Task: estimate the r²SCAN result for Ti₃N₂(103) surface in Immm, No. 71.
Answer: work function 3.23 eV

Task: estimate the the study of a defect (r2SCAN, against HSE06's band edges) result for the point defect Sn_Ca in CaZnOS in P6₃mc, No. 186.
Answer: defect's formation energy in mid-gap, under the growth that favours it 1.29 eV

Task: estimate the r²SCAN result for Ta₂Ir(301) surface in P4₂/mnm, No. 136.
Answer: surface energy 3.01 J/m²

Task: estimate the r²SCAN result for the (101) surface of CaPtCd in Pnma.
Answer: work function 3.05 eV

Q: What does r²SCAN give for LaAu₄In₂(103) surface in I4/mmm, No. 139?
A: The work function is 3.84 eV.

Q: What does r2SCAN+rVV10 give for CaHg₂Te₃ in Cc, No. 9?
A: The volume is 37.7 Å³ per atom.

Task: estimate the r2SCAN+U result for Li4Cu3Mn3Sn2O16 in Cm.
Answer: density 5.18 g/cm³ and energy above competing phases 49 meV/atom

Task: estimate the HSE result for Ag₂Ta₄O₁₁ in R3̄c, No. 167.
Answer: calculated least direct gap 4.20 eV and calculated band gap with spin-orbit coupling 4.10 eV
Experiment gives Ag2Ta4O11 (R-3c) a band gap of 3.9 eV (powder).

Q: What does r²SCAN give for Na₆PdSn₂ in R3̄m, No. 166?
A: The volume is 27.5 Å³ per atom.

Task: estimate the r²SCAN result for FeSi-type OsSi in P2₁3, No. 198.
Answer: bulk modulus 224 GPa

Task: estimate the r²SCAN result for Hf₂Ni₂Pd(201) surface in P4/mbm, No. 127 (remark: on (201), O next to Hf and Ni, H to Hf, Ni and Pd).
Answer: energy of H2O's fragments side by side in r2SCAN -2.41 eV

Q: What does r2SCAN+rVV10 give for Cu₂InAlS₄ in I4̄, No. 82?
A: The shear modulus is 31 GPa and the Young's modulus is 83 GPa.

Q: What does a calculation of effective masses (r2SCAN on HSE06's structure, without spin-orbit coupling) give for NaScP2S6 in Fdd2?
A: The density-of-states mass of the electrons is 7.23 mₑ, the density-of-states mass of the holes is 9.36 mₑ, the mean hole mass is 3.70 mₑ, the electrons' least distance to the next band, among the states near their edge is 0.00 eV, the electron mass in the lightest direction is 2.87 mₑ and the electron mass in the heaviest direction is 11.91 mₑ.

Q: What does r2SCAN+U give for the (100) surface of Pb3Fe10SnO20 in C2/m (on: cation) (remark: with the H2O split)?
A: The adsorption energy of H2O on a metal or metalloid ion is -1.48 eV and the adsorption energy of CO on a metal or metalloid ion less that of H2O is 1.15 eV.

Task: estimate the HSE result for TmCuMo₂O₈ in P2/c, No. 13 (remark: 4f levels left out).
Answer: calculated least direct gap 2.17 eV and calculated band gap with spin-orbit coupling 1.92 eV

Task: estimate the r²SCAN result for PdSi₂₆C₂₇ in F4̄3m, No. 216 (remark: the magnetic order is undecided).
Answer: magnetic moment 0.00 μB per atom